When EuFe2P2 (I4/mmm) is measured, a = 3.815, c = 11.24 Å (tetragonal ThCr2Si2 type, 300 K, powder XRD).
Task: estimate the DFT (PBEsol) result for EuFe₂P₂ [I4/mmm].
Answer: unit-cell edge length a 3.784 Å and c lattice constant 9.963 Å